Simulation summary

[rigid-ion Morse (force field)] ZnSr₂BaSi₂O₈ [P3̄m1, trigonal], under biaxial strain of -2.25% in the (112̄0) plane: strain energy Es = 9.080 meV atom⁻¹, mean in-plane stress σ∥ (positive = tensile) = -5.080 GPa
[DFT-HSE06] MoTiNb₂ [F4̄3m, cubic]: DOS within ~0.2 eV of EF = 1.158 states/eV per atom, average Fermi velocity = 5.885 10⁵ m/s
[r2SCAN+D3(BJ)-ATM] ordered Ta₀.₇₅Nb₀.₂₅W [Cmmm, orthorhombic]: DOS within ~0.2 eV of EF = 0.755 states/eV per atom
[DFT-PBEsol] PtTi₂W [P4/mmm, tetragonal]: elastic stiffness c13 = 171.3 GPa, elastic stiffness c33 = 313.1 GPa, elastic stiffness c44 = 84.60 GPa, Voigt-Reuss-Hill Poisson ratio ν_VRH = 0.323, longitudinal wave speed cL in a polycrystal = 5.072 km s⁻¹, transverse wave speed cT in a polycrystalline solid = 2.596 km s⁻¹
[DFT-HSE06] B19 PtTi [Pmma, orthorhombic], under biaxial strain of +1% in the (001) plane: V/N = 15 Å³ per atom; vs observed: unstrained PtTi (Pm-3m): volume = 16.26 Å³/atom (diffraction)
[r2SCAN+SOC] CuAgLaSr [F4̄3m, cubic], in the CaLaAgCu lattice: DOS within ~0.2 eV of EF = 0.696 states/eV per atom, average Fermi velocity = 4.420 10⁵ m/s
[DFT-HSE06] Sb₂O₂Te [I4/mmm, tetragonal]: DOS within ~0.2 eV of EF = 0.050 states/eV per atom
[optPBE-vdW] La₂PSe [P4/mmm, tetragonal], in the La₂AsSe lattice: resistivity–mean free path product in the basal plane = 21.06 10⁻¹⁶ Ω m², ρ0λ along c = 21.53 10⁻¹⁶ Ω m²